DFT results

PET-OMat-S (machine-learned potential) run on Sn₅S₂Se₂Te [#44], +0.75% biaxial strain in the (010) plane finished: cell volume per atom = 28.4 Å^3/atom
rev-vdW-DF2 run on Ta₄WVC₆ [#156], -2.4% biaxial strain in the (0001) plane finished: DOS within ~0.4 eV of EF = 0.364 states/eV per atom, ΔE vs. the undeformed cell = 22.62 meV per atom, average in-plane stress (tensile positive) = -16.36 GPa
LDA run on SiO2 [Ima2] finished: calculated Eg (direct) = 5.850 eV; vs experiment: SiO2 (P42/mnm): optical gap 8.75 eV (single crystal, 290 K, optical absorption threshold)
PBEsol run on LiCuO [#15], at 2.5 GPa finished: cell volume per atom = 10.8 Å^3/atom; vs experiment: LiCuO (I4/mmm) at ambient pressure: volume 11.50 Å³/atom (diffraction)
PBEsol run on cadmium metastannate [#155], on the lattice of ZnSnO3 finished: hole eff. mass (directional harmonic avg.) = 1.285 m₀
PBEsol run on Be₄TiV [#216], +2.4% biaxial strain in the (110) plane, other dimensions held (remark: doubtful) finished: ΔE vs. the undeformed cell = 11.26 meV per atom
revPBE+D3(BJ) run on InGa2AlSe6 [R3] (remark: doubtful) finished: DOS within ~0.2 eV of EF = 0.012 states/eV per atom
MACE-MPA-0 (machine-learned potential) run on Pb₂HfTiO₆ [#99], +1.6% biaxial strain in the (110) plane, other dimensions held finished: ΔE vs. the undeformed cell = 5.041 meV per atom, average in-plane stress (tensile positive) = 3.416 GPa
HSE06@PBE run on Ga₄TeSeS₂, 2D sheet finished: calculated Eg (direct) = 2.296 eV
revTPSS run on VFe₂ [#164] finished: N(EF) = 1.152 states/eV per atom, ⟨vF⟩ = 3.010 10⁵ m/s, spin polarisation in the vicinity of the Fermi level = -0.70 %, maximum site-projected spin moment = 1.164 μ_B
r2SCAN run on Al5P4As [Imm2], -3% uniaxial strain along [100] finished: hole eff. mass (directional harmonic avg.) = 0.419 m₀, ΔE vs. the undeformed cell = 8.352 meV per atom, tension-positive uniaxial stress = -4.236 GPa
WC run on LiMg₂Hg [#225] finished: DOS within ~0.2 eV of EF = 0.255 states/eV per atom, ⟨vF⟩ = 11.09 10⁵ m/s
PBE run on Al6P4AsSb [Cm] finished: cell volume per atom = 22.7 Å^3/atom
r2SCAN run on SrZn2PAs [P4mm] finished: volumetric mass density = 4.484 g/cm3, average nearest-neighbor distance ⟨dNN⟩ = 2.568 Å, cell length a = 4.148 Å, cell parameter along the c axis = 6.979 Å, mean Zn-site bond distance (CN = 8) = 2.734 Å
GFN1-xTB (tight binding) run on 2H-germanium, +3.6% biaxial strain in the (10-10) plane, other dimensions held finished: ΔE vs. the undeformed cell = 28.35 meV per atom, average in-plane stress (tensile positive) = 4.670 GPa
PBEsol run on alpha-LiH₂N, +0.75% shear strain between [001] and [110] finished: calculated energy band gap = 3.25 eV